First-principles data

tetragonal Al2MgGeN4 [I-42m, #121] by a calculation of effective masses (r²SCAN on HSE06's structure, without spin-orbit coupling) -> energy separation between the highest and second-highest valence bands at the VBM k-point 0.00 eV
monoclinic Nb2K3S11 [C2/c, #15] by r²SCAN+rVV10 -> ΔH_f -0.99 eV atom⁻¹
hexagonal AlGaDy [P-6m2, #187] by DFT (r2SCAN) (remark: 4f moments left out) -> net magnetization 0.00 μB/atom
Zr3SnO8 [P1] by DFT (r2SCAN) -> net magnetization 0.00 μB/atom
monoclinic Ta2Cu3Tl3S8 [C2, #5] by DFT (r2SCAN) -> volume 25.1 Å³ per atom
G-Pr2Si2O7 by hybrid DFT (HSE06) -> volume 14.1 Å³ per atom [observed: volume 13.87 Å³/atom (diffraction)]
Ti35Nb [P-6m2] by DFT (r2SCAN) -> crystallographic density D_x 4.70 g/cm3, energy above the convex hull of competing phases 32 meV per atom, energy of cohesion 4.71 eV atom⁻¹, electronic density of states at the Fermi level N(E_F) 0.88 per eV per atom
monoclinic Ga5CuSe8 [C2, #5] by DD-RSH-CAM with spin-orbit coupling -> computed VBM–CBM gap 1.78 eV